Calculations on TlLaSe4 (P4/n) (gap: HSE06, wavelength: 589, thickness: 500) with DFT-r2SCAN yield a calculated Kane energy EP of the lowest direct interband transition of 0.45 eV.
Calculations on Rb2Se2 (P-62m) with r2SCAN+rVV10 yield an atomic volume of 38.1 Å^3/atom.
With DFT-r2SCAN, we obtain for SrCd2Si2 (I4/mmm) a total magnetic moment per atom of 0.00 μ_B/atom.
With DFT-r2SCAN, we obtain for PtGaGe (P4/nmm) an atomic volume of 17.8 Å^3/atom.
With DFT-r2SCAN, we obtain for RbCu2Te2 (I4/mmm) a r2SCAN square-wire resistivity ρ (w = 8 nm, T = 300 K) of 40.4 micro-ohm cm.
With r2SCAN+U+rVV10, we obtain for VBr2 (P-3m1) an electron effective mass of 3.28 m_0.
With DFT-r2SCAN, we obtain for CsRbAu (Cmcm) a width of the transparency window above the lowest plasmon of 0.00 eV, an energy width of the hyperbolic regime of 0.00 eV, a C* of 17, a CIE L* of 44, a colour coordinate a* of 13 and a b* of -10.
Calculations on NbMoSe (P4/nmm) with r2SCAN+D4 yield a density ρ of 8.02 g/cm³, a decomposition energy (negative if stable) of 162 meV per atom and an electronic density of states at the Fermi level N(EF) of 0.64 per eV per atom.
With DFT-PBE, we obtain for VFeP (F-43m) an atomic volume of 12.7 Å^3/atom.
With DFT-r2SCAN, we obtain for MgBe2N2 (P-3m1) an E_f of -1.20 eV/atom.
With DFT-r2SCAN, we obtain for Li2Zn2TlP3 (Imm2) a density ρ of 4.99 g/cm³ and an E_coh per atom of 2.70 eV/atom.
With r2SCAN with spin-orbit coupling, we obtain for RbNaSe (P4/nmm) a VBM spin splitting (r2SCAN) of 0.000 meV, a Rashba spin-orbit coupling strength at the top of the valence band in r2SCAN of 0.00 eV Å, a CB-edge spin splitting Δc from r2SCAN of 0.000 meV, an αR (CBM, r2SCAN) of 0.00 eV Å and a valley splitting energy at the top of the valence band with the r2SCAN meta-GGA of 0.000 meV.
With r2SCAN+rVV10, we obtain for α-MnTe (P63/mmc) an electron effective mass of 0.80 m_0.
Calculations on SrAuN (F-43m) with HSE06 with spin-orbit coupling yield a bandgap calculated using HSE06 with SOC of 0.24 eV, a signed inversion gap at the HSE06 level (positive if normal, negative if inverted) of -1.98 eV and a HSE06 topologically non-trivial gap of 0.24 eV.
With rev-vdW-DF2, we obtain for BiCdO2I (P4mm) a total magnetic moment per atom of 0.00 μ_B/atom.
With DFT-r2SCAN, we obtain for Na2LiAlCl6 (P2_1/c) a density ρ of 2.36 g/cm³, a decomposition energy (negative if stable) of 39 meV per atom and an E_coh per atom of 3.46 eV/atom.
Calculations on NaVO3 (Pc) with at 0 K, r2SCAN yield a maximum rij^S of 54.07 pm/V, a largest product of refractive index cubed and clamped Pockels coefficient of 733.6 pm/V and a clamped n³r/ε in the optimal direction (ε parallel to the applied field) of 30.71 pm/V.
With DFT-r2SCAN, we obtain for AcAu2In (Fm-3m) an atomic volume of 25.2 Å^3/atom.
With DFT-r2SCAN, we obtain for LiAg2Al5 (R-3m) a bulk resistivity at room temperature of 9.1 micro-ohm cm.
With r2SCAN+rVV10, we obtain for Hg3I (I4/mmm) an E_f of -0.07 eV/atom.
Calculations on Cs3BP2 (C2/c) with DD-r2SCANH with spin-orbit coupling yield an excess of the smallest direct bandgap over the fundamental bandgap at the DD-r2SCANH level of 0.06 eV.
With DFT-r2SCAN, we obtain for CaZn2Al3 (P6/mmm) a density ρ of 3.73 g/cm³, a decomposition energy (negative if stable) of 64 meV per atom, an E_coh per atom of 2.85 eV/atom and an electronic density of states at the Fermi level N(EF) of 0.43 per eV per atom.
With r2SCAN+rVV10, from the optical spectrum, we obtain for Lu2Ir2Al (Immm) (wavelength: 633, thickness: 10) an intraband plasma frequency of 3.96 eV.
Calculations on Sn3O4 (C2/m) with optB86b-vdW yield an atomic volume of 16.6 Å^3/atom.
Calculations on CuSe (P-6m2) with r2SCAN+rVV10 yield a density ρ of 6.04 g/cm³, an E_coh per atom of 3.58 eV/atom and an electronic density of states at the Fermi level N(EF) of 0.28 per eV per atom. In the lab, CuSe (P63/mmc) shows a cohesive energy of 603 kJ/mol (heats of formation). In the lab, CuSe (klockmannite, P63/mmc) shows a density of 6.122 g/cm³ (298 K, X-ray density).
Calculations on monoclinic Ag2Mo2O7 (gap: HSE06, wavelength: 589, thickness: 500) with HSE06 (with r2SCAN's spin-orbit coupling added) yield a calculated fundamental gap including spin–orbit effects of 3.14 eV and a calculated direct–fundamental bandgap difference ΔEg with spin-orbit coupling (SOC) of 0.04 eV. Experiment gives Ag2Mo2O7 (P-1) a band gap of 2.63 eV (diffuse reflectance).
Calculations on Th2TiOsIr2Al8 (Cmcm) with DFT-r2SCAN yield an E_f of -0.75 eV/atom.
Calculations on LiH2SI (Pmma) with DFT-HSE06 yield a calculated band gap Eg of 4.73 eV.
With r2SCAN+rVV10, we obtain for HfTiO4 (P2/c) an E_f of -3.61 eV/atom. Measurements on HfTiO4 (orthorhombic alpha-PbO2 type, disordered, Pbcn) find a formation enthalpy of -2034 kJ/mol (powder, 298 K, oxide-melt solution calorimetry with tabulated oxide enthalpies).
With r2SCAN+rVV10, we obtain for CsPb3LaTe5 (R3m) a calculated band gap Eg of 1.37 eV.
With DD-r2SCANH with spin-orbit coupling, we obtain for Li2CuAlAs2 (Ibam) a calculated band gap Eg of 1.34 eV.
With DFT-r2SCAN, we obtain for ThAu2Si2 (I4/mmm) a solar-weighted absorptance of a planar surface of 44 %, a plasmonic figure of merit −ε′/ε″ at 633 nm of 0.00, a R at 633 nm of 53 %, a visible light transmittance of a film 10 nm thick of 18 %, an absolute reflectance anisotropy between polarizations at 633 nm of 3 points and an ωp,mid/ωp,max (principal values) of 1.